Simulation summary

PET-OMAD-S (machine-learned potential) gives CN (P63mc) an energy relative to the Pnnm structure of 1281 meV/atom.
DFT (r2SCAN) predicts that NiLu2O4 (Fmmm) has a net magnetic moment of 0.00 μB per atom.
hybrid DFT (HSE06) gives MgZrZn (P4/nmm) a bulk modulus of 65 GPa.
DFT-PBEsol predicts that PuSe2 (P4/nmm) (+1.5% biaxial strain in the (001) plane, other dimensions held) has a net magnetic moment of 1.65 μB per atom.
CAM-B3LYP predicts that Mg2Zn3Se2O3 (P1) (on the lattice of Mg2Zn3S2O3) has a calculated band gap of 5.17 eV.
SevenNet-l3i5 (machine-learned potential) predicts that PdPt2Ta (Pmmn) has a shear modulus (Hill average) of 53.78 GPa, a Young's modulus (Hill average) of 150.8 GPa, a Poisson's ratio (Hill average) of 0.402, a longitudinal speed of sound in a polycrystal of 4.309 km/s, a transverse speed of sound in a polycrystal of 1.742 km/s and an elastic Debye temperature of 233.7 K.
DFT (r2SCAN) predicts that CsTaAs2O8 (C2/m) (remark: doubtful) has a hole mass (harmonic mean over directions) of 4.216 m_e.
PET-OMat-S (machine-learned potential) predicts that CdAg2SiTe4 (Ama2) has a formation energy of -0.10 eV per atom.
DFT-PBEsol predicts that MgLa3Ce3Sn (P-4m2) (+3% biaxial strain in the (110) plane, other dimensions held) has a net magnetic moment of 0.39 μB per atom.
DFT-PBEsol gives Li5Ge (R32) a density of states within about 0.2 eV of the Fermi level of 0.343 states/eV per atom.
HSE06+D3 predicts that C18H16N2O4 (P-1) ((100) biaxial strain, ε = -1%) has a calculated band gap of 3.54 eV.
SevenNet-l3i5 (machine-learned potential) predicts that Mn2Au7 (P-31m) (remark: not the ground state) has a formation energy of 0.04 eV per atom.
M06-SX gives Pb2Se3 (C2/c) a calculated band gap of 1.09 eV.
DFT (r2SCAN) predicts that Ba2ZnAsBi (Cmc21) has a formation energy of -0.99 eV per atom.
DFT (LDA) gives MnFe2MgN (P4/mmm) (remark: doubtful) a bulk modulus of 227 GPa.
PBEsol+D3(BJ) predicts that Mg4Hg3CdS2Se6 (Cm) (+1% strain applied along the [010] axis) has a calculated band gap of 0.53 eV.
DFT (r2SCAN) predicts that RhRuZr6 (I4/mmm) has a lattice constant a of 4.660 Å, a lattice constant c of 14.85 Å, a density of 7.735 g/cm³, a mean distance to the nearest neighbour of 2.908 Å, a shortest distance from Zr to its first shell of neighbours of 2.835 Å and a longest distance from Zr to its first shell of neighbours of 3.726 Å.
DFT (r2SCAN) gives Pd3MnZr4 (P4/mmm) a volume of 17.9 Å³ per atom.
DFT (r2SCAN) gives Al10N8AsP (C222) a density of 3.342 g/cm³, a mean distance to the nearest neighbour of 1.960 Å, a lattice constant a of 4.602 Å, a lattice constant b of 22.89 Å, a lattice constant c of 4.602 Å and a mean distance from the Al site to its first shell of neighbours of 1.923 Å.
r2SCAN+D3(BJ) predicts that Al3In3P2As4 (P3m1) (remark: doubtful: it includes the strain energy of another functional's geometry) has a formation energy of -0.47 eV per atom.
evGW0@r2SCAN predicts that Bi2Sb4SeTe8 (Cm) ((001)-plane biaxial strain: +3.6%, cell clamped out of plane) has a calculated smallest direct gap of 0.555 eV.
optPBE-vdW gives Ti4C3Pb (R-3m) a density of states within about 0.2 eV of the Fermi level of 0.481 states/eV per atom.
HISS gives AlB2-type MnB2 (sheared by +3.38% between the [1-100] and [0001] axes) (remark: doubtful: the result may have an error that comes from the set-up or the analysis) a largest spin moment on one atom of 3.633 μB. When unstrained MnB2 (P6/mmm) is measured, the ordered moment is 2.6 μB (powder, for Mn, neutron diffraction).
mBEEF predicts that TaSeS (R3m) (ordered R3m structure with 15% unlike-atom pairs) (remark: doubtful: it includes the strain energy of another functional's geometry) has a formation energy of -0.87 eV per atom.